We ran r2SCAN on WRu2Ga (P4/mmm) and found that its electronic density of states near the Fermi level (within about 0.2 eV) is 0.579 states/eV per atom, its average Fermi velocity is 5.015 10⁵ m/s, its G_Hill is 114.4 GPa, its polycrystalline Young's modulus (Hill) is 301.4 GPa, its C11 is 390.3 GPa and its C12 is 198.1 GPa.
We ran r2SCAN on tetragonal Pt₄Cu₃Al (I4/mmm) (under biaxial strain of -2% in the (001) plane) and found that its electronic density of states near the Fermi level (within about 0.2 eV) is 0.396 states/eV per atom, its strain energy is 5.095 meV atom⁻¹ and its half-trace of the in-plane stress tensor (compression negative) is -3.458 GPa.
We ran HSE06 on tetragonal InSc₂CSn (P4/mmm) (at the lattice parameters of AgSc₂CSn) and found that its electronic density of states near the Fermi level (within about 0.2 eV) is 0.276 states/eV per atom.
When Pb2VO4 (I4/mmm) is calculated with r2SCAN, the electronic density of states near the Fermi level (within about 0.2 eV) is 0.244 states/eV per atom, the spin polarization near EF is 99.96 % and the largest local spin magnetic moment μ_spin is 1.066 μ_B.
When tetragonal BaLaFeTaO₆ (I4̄) (under uniaxial strain of -2.4% in the [100] direction) is calculated with r2SCAN-L, the electronic density of states near the Fermi level (within about 0.2 eV) is 0.115 states/eV per atom, the spin polarization near EF is -100 % and the largest local spin magnetic moment μ_spin is 3.550 μ_B.
We ran OFR2 on trigonal Si₂Te₃ (silicon telluride) (P3̄1m) and found that its electronic density of states near the Fermi level (within about 0.2 eV) is 0.374 states/eV per atom.
When Ti2FeIr2CuGa2 (P-4m2) (-1.5% biaxial strain in the (001) plane) is calculated with r2SCAN, the electronic density of states near the Fermi level (within about 0.2 eV) is 0.375 states/eV per atom, the spin polarization near EF is 13.37 % and the largest local spin magnetic moment μ_spin is 1.943 μ_B.
When B19 MoRh (Pmma) is calculated with vdW-DF-cx, the electronic density of states near the Fermi level (within about 0.2 eV) is 0.801 states/eV per atom and the average Fermi velocity is 5.028 10⁵ m/s.
When PdNi2CuIn6 (Pm) is calculated with PBEsol, the electronic density of states near the Fermi level (within about 0.2 eV) is 0.258 states/eV per atom.
As measured, CoPt (P4/mmm) has an ordered moment of 1.7 μB (for Co, on a powder). We ran optB88-vdW on fct CoPt and found that its electronic density of states near the Fermi level (within about 0.2 eV) is 1.146 states/eV per atom, its average Fermi velocity is 3.674 10⁵ m/s, its spin polarization near EF is -64.75 % and its largest local spin magnetic moment μ_spin is 1.814 μ_B.
When orthorhombic HfNi₂Ru₄Zn (Amm2) (under biaxial strain of -2.25% in the (001) plane) is calculated with AM05, the electronic density of states near the Fermi level (within about 0.2 eV) is 0.911 states/eV per atom.
When rhombohedral HfNbSnS₆ (R3) is calculated with LDA, the electronic density of states near the Fermi level (within about 0.2 eV) is 0.242 states/eV per atom.
When tetragonal GdPt₃Ge (P4mm) is calculated with r2SCAN, the electronic density of states near the Fermi level (within about 0.2 eV) is 0.403 states/eV per atom, the spin polarization near EF is -1.47 %, the G_Hill is 54.72 GPa, the polycrystalline Young's modulus (Hill) is 144.2 GPa, the C11 is 212.8 GPa and the C12 is 99.47 GPa.
When rhombohedral PtAuAg₂ (R3̄m) (under uniaxial strain of -2.4% in the [0001] direction) is calculated with PBEsol, the electronic density of states near the Fermi level (within about 0.2 eV) is 0.343 states/eV per atom, the average Fermi velocity is 9.434 10⁵ m/s and the axial stress under uniaxial loading (tensile positive) is -4.339 GPa.
We ran PBEsol on trigonal Pt₂ZnGe₂ (P3̄m1) (pressurized to 8 GPa) and found that its electronic density of states near the Fermi level (within about 0.2 eV) is 0.415 states/eV per atom.
When YHf2Al4 (I4/mmm) (-0.8% biaxial strain in the (001) plane) is calculated with PBEsol, the electronic density of states near the Fermi level (within about 0.2 eV) is 0.787 states/eV per atom, the strain energy is 1.642 meV atom⁻¹ and the half-trace of the in-plane stress tensor (compression negative) is -1.658 GPa.
We ran HSE06 on tetragonal TiMo₂Al₂ (P4/mbm) and found that its electronic density of states near the Fermi level (within about 0.2 eV) is 0.148 states/eV per atom, its G_Hill is 126.5 GPa, its polycrystalline Young's modulus (Hill) is 308.6 GPa, its C11 is 339.3 GPa, its C12 is 109.9 GPa and its C13 is 101.0 GPa.
When hexagonal Co₇Pd (P6̄m2) is calculated with TM, the electronic density of states near the Fermi level (within about 0.2 eV) is 0.832 states/eV per atom, the spin polarization near EF is -64.29 % and the largest local spin magnetic moment μ_spin is 1.720 μ_B.
When rhombohedral RuPt₂AgCu₄ (R3̄m) is calculated with BEEF-vdW, the electronic density of states near the Fermi level (within about 0.2 eV) is 0.639 states/eV per atom, the spin polarization near EF is -44.15 % and the largest local spin magnetic moment μ_spin is 1.489 μ_B.
When B2 NbRu (Pm3̄m) is calculated with BEEF-vdW, the electronic density of states near the Fermi level (within about 0.2 eV) is 1.733 states/eV per atom and the average Fermi velocity is 3.068 10⁵ m/s.
When orthorhombic Sc₃Fe₂RuSi₃ (Amm2) (under biaxial strain of -2.4% in the (001) plane) is calculated with PBEsol, the electronic density of states near the Fermi level (within about 0.2 eV) is 0.416 states/eV per atom, the spin polarization near EF is 16.19 %, the largest local spin magnetic moment μ_spin is 0.313 μ_B, the strain energy is 15.30 meV atom⁻¹ and the half-trace of the in-plane stress tensor (compression negative) is -7.092 GPa.
When tetragonal Pd₂AuIn (P4/mmm) is calculated with MS1, the electronic density of states near the Fermi level (within about 0.2 eV) is 0.172 states/eV per atom and the average Fermi velocity is 6.496 10⁵ m/s.
We ran PBEsol on rhombohedral Ru₂CuAl₄ (R3̄m) and found that its electronic density of states near the Fermi level (within about 0.2 eV) is 0.279 states/eV per atom.
We ran LDA on orthorhombic TaCoIrNi (Pmmm) and found that its electronic density of states near the Fermi level (within about 0.2 eV) is 0.733 states/eV per atom, its average Fermi velocity is 2.672 10⁵ m/s, its spin polarization near EF is -27.57 %, its G_Hill is 152.0 GPa, its polycrystalline Young's modulus (Hill) is 390.7 GPa and its largest local spin magnetic moment μ_spin is 0.396 μ_B.
We ran vdW-DF2 on orthorhombic FeCo₃Ge (Cmcm) (pressurized to 6 GPa) and found that its electronic density of states near the Fermi level (within about 0.2 eV) is 0.767 states/eV per atom, its spin polarization near EF is -38.73 % and its largest local spin magnetic moment μ_spin is 2.598 μ_B.
We ran PBEsol on Ba5Sn (P4/mmm) (on the lattice of Ba5Ga) (remark: doubtful) and found that its electronic density of states near the Fermi level (within about 0.2 eV) is 1.399 states/eV per atom.
We ran r2SCAN on orthorhombic Hf₃SiO (Cmcm) (+4.5% [100]/[010] shear strain) and found that its electronic density of states near the Fermi level (within about 0.2 eV) is 0.263 states/eV per atom, its strain energy is 12.51 meV atom⁻¹ and its shear component of the stress tensor is 5.687 GPa.
When CuZnO2 (P3m1) (+2% uniaxial strain along [1-100], other dimensions held) is calculated with r2SCAN, the electronic density of states near the Fermi level (within about 0.2 eV) is 0.704 states/eV per atom, the average Fermi velocity is 2.111 10⁵ m/s, the strain energy is 2.717 meV atom⁻¹ and the axial stress under uniaxial loading (tensile positive) is 3.877 GPa.
When In5N3As2 (I4/mmm) (at 9 GPa) is calculated with OFR2, the electronic density of states near the Fermi level (within about 0.2 eV) is 0.296 states/eV per atom.
When tetragonal La₂Ni₄AuSi₃ (P4̄m2) is calculated with vdW-DF3-opt2, the electronic density of states near the Fermi level (within about 0.2 eV) is 0.688 states/eV per atom.
When rhombohedral GdCuAl₄Ge₂ (R3̄m) (at the lattice parameters of GdAuAl₄Ge₂) is calculated with r2SCAN, the electronic density of states near the Fermi level (within about 0.2 eV) is 0.166 states/eV per atom, the spin polarization near EF is 6.20 % and the largest local spin magnetic moment μ_spin is 7.117 μ_B.
When rhombohedral ordered Hg₀.₆Cd₀.₄Te (R3̄m) (at the lattice parameters of Hg₃Zn₂Te₅) is calculated with r2SCAN (remark: doubtful: the k-mesh, or the interpolation on it, may be too coarse), the electronic density of states near the Fermi level (within about 0.2 eV) is 0.424 states/eV per atom.